Computed values

At the DFT-LDA level, Ca3 Ge5 P6 Sn1 in Cm (remark: doubtful: it includes the strain energy of another functional's geometry) shows an energy relative to the composition-weighted average of CaGe$_2$P$_2$ and CaSn$_2$P$_2$ in their R-3m forms of 7.079 meV/atom.

At the DSH level, $\mathrm{Se_{O}}$ (site 4 of 4) in orthorhombic lanthanum orthotantalate (6.25% Se doping) shows a calculated widest DOS gap near the Fermi level E$_F$ of 4.368 eV and a calculated gap between the highest occupied and lowest unoccupied levels of 4.368 eV.

At the r2SCAN+rVV10 level, $\mathrm{V_{O}}^{0}$ (site 3 of 4) in Hf1 Mg1 O7 Ti2 in C2 (supercell size: 33 atoms, reference: pure elements) (remark: doubtful: it includes the strain energy of another functional's geometry) shows a formation enthalpy of 6.2 eV.

According to r2SCAN meta-GGA, CdPb3SSeTe2 in Fmmm has a mean Cd–neighbor distance (6 nearest neighbors) of 3.151 Å.

According to EAM (force field), Ag1 Pd2 Ti2 in P4/mbm (remark: without LO-TO splitting) has a highest-frequency Γ mode without LO–TO splitting of 294 cm-1.

According to MACE-MPA-0 (machine-learned potential), La9CoNi2Bi3 in P-3m1 (remark: doubtful: the cell and its end members may not have kept one structure) has an energy relative to the composition-weighted average of La$_3$CoBi and La$_3$NiBi in their Pm-3m forms of -2.655 meV/atom.

According to PET-OMat-S (machine-learned potential), the (010) face of IrF$_4$ (iridium(IV) fluoride) in Fdd2 (11.9 Å slab) has a specific surface energy of 0.6 J/m^2.

At the DFT-LDA level, the (001) face of N1 O2 Zr6 in Pnnm (19.4 Å slab) shows a DOS within ~0.2 eV of E$_F$ of 0.630 states/eV per atom.

According to MACE-MPA-0 (machine-learned potential), Cu1 In1 Pd2 Sc4 in R-3m has a Voigt–Reuss–Hill shear modulus of 31.28 GPa, an E$_{Hill}$ of 82.65 GPa, a single-crystal elastic constant C11 of 127.1 GPa, a single-crystal elastic constant C12 of 59.88 GPa, a single-crystal elastic constant C13 of 46.06 GPa and a single-crystal elastic constant C33 of 135.6 GPa.

At the r2SCAN meta-GGA level, $\mathrm{V_{N}}^{0}$ (site 3 of 4) in ordered Sc$_{0.125}$In$_{0.75}$Ga$_{0.125}$N in C2/m (supercell size: 32 atoms, reference: pure elements) shows a formation enthalpy of 2.4 eV.

At the BEEF-vdW level, $\mathrm{Sn_{Si}}$ (site 5 of 8) in C2 Ge1 Si4 in Cm (1/24 substitution) shows a DOS within ~0.4 eV of E$_F$ of 0.201 states/eV per atom.

At the r2SCAN meta-GGA level, Al1 O4 W1 in C2/m shows a cell volume per atom of 10 Å^3/atom. In experiments on it, the volume is 9.78 Å³/atom (diffraction).

According to HSE06 hybrid DFT, a (11-20) film of Ca2LaAg2Ge2 (about 11 Å thick (on the ordered crystal's own axes)) has a vacuum work function of 3.2 eV.

According to PET-OMat-S (machine-learned potential), the (10-10) face of P2 Y1 Zr1 in R-3m (6.6 Å slab) has a specific surface energy of 1.7 J/m^2.

At the r2SCAN+D3(BJ) level, $\mathrm{As_{P}}^{0}$ (site 3 of 3) in Al3 As1 Ga3 P5 in P2 (supercell size: 24 atoms, reference: pure elements) (remark: doubtful: it includes the strain energy of another functional's geometry) shows a formation enthalpy of 0.2 eV.

At the SG4 level, O4 Rb3 Tc1 in I-42m shows a bulk modulus of 27 GPa.

At the HSE06 hybrid DFT level, $\mathrm{I_{i}}^{0}$ in ordered CsBr$_{0.6}$I$_{0.4}$ in C2/m (cell size N$_{atoms}$ = 30) shows a calculated widest DOS gap near the Fermi level E$_F$ of 2.763 eV, a calculated gap between the highest occupied and lowest unoccupied levels of 1.581 eV, a total spin magnetic moment of the cell of 1 μB and a highest spin moment of any atom of 0.451 μB.

According to r2SCAN meta-GGA, Ga1 La2 Te1 in Cmcm has an a of 4.660 Å, a b lattice parameter of 24.49 Å and a c lattice constant of 4.428 Å.

At the DFT (PBEsol) level, the (10-10) face of Po1 Zr1 in P6$_3$/mmc (13.0 Å slab) shows a specific surface energy of 0.7 J/m^2.

At the DFT (PBEsol) level, the (110) face of Hf4 Ru1 Zn3 in P4/mmm (4.6 Å slab) shows a DOS within ~0.2 eV of E$_F$ of 1.385 states/eV per atom.

At the r2SCAN meta-GGA level, $\mathrm{Te_{Se}}$ (next to 4 Zn) in ordered Cd$_{0.125}$Zn$_{0.875}$S$_{0.75}$Se$_{0.25}$ in P1 (1/4 substitution) shows a substitution energy of 0.9 eV.

According to r2SCAN meta-GGA, the (100) face of Ba1 In2 Te4 in I422 (16.9 Å slab) has a calculated smallest direct gap of 1.518 eV.

At the r2SCAN meta-GGA level, $\mathrm{Y_{Mg}}$ in NiAs-type magnesium telluride in P6$_3$/mmc (1/18 substitution) shows an a of 4.222 Å, a c lattice constant of 6.898 Å, a mean distance between the dopant and its 6 nearest neighbours of 3.053 Å and a volumetric strain based on volume per atom of 1.415 %.

At the PET-OMat-S (machine-learned potential) level, CdZn3S3Se in Cm shows a cell volume per atom of 22 Å^3/atom.